First-principles data

Ti3GaN2 (P63/mmc) was studied in TM (remark: doubtful: it includes the strain energy of another functional's geometry), where its heat of formation equals -1.48 eV per atom.
CsO2F2 (C2/m) (on the lattice of RbO2F2) was studied in AM05 (remark: doubtful: it relaxed to a cell whose proportions differ from the given one's by over 8%; without LO-TO splitting), where its highest Γ-point phonon frequency equals 1575 1/cm.
Within hybrid DFT (HSE06), MgZnO2 (P-3m1) (+1% uniaxial strain along [0001]) is found to have a calculated energy band gap of 3.66 eV. Experiment gives Mg0.5Zn0.5O (alloy) a band gap of 4.5 eV (film, metastable solid solution).
Within rev-vdW-DF2, BAl2N3 (Cc) (+1% biaxial strain in the (100) plane) is found to have a calculated min. direct gap of 3.283 eV.
Mg4ZnO5 (I4/m) was studied in hybrid DFT (HSE06), where its calculated energy band gap equals 5.20 eV.
Rb2LiZrOF5 (I4mm) was studied in DFT (r2SCAN) (remark: doubtful), where its hole conductivity effective mass (directional harmonic mean) equals 2.795 m_0.
Sr2Cd4AlInSi2 (C2) (at 1.5 GPa) was studied in r2SCAN+D4, where its cell volume per atom equals 23.0 Å3/atom.
rhombohedral BaTiO3 (R3m) (+0.75% uniaxial strain along [11-20]) was studied in SevenNet-l3i5 (machine-learned potential), where its cell volume per atom equals 13.6 Å3/atom. Measurements on unstrained BaTiO3 (R3m) find a volume of 12.84 Å³/atom (diffraction).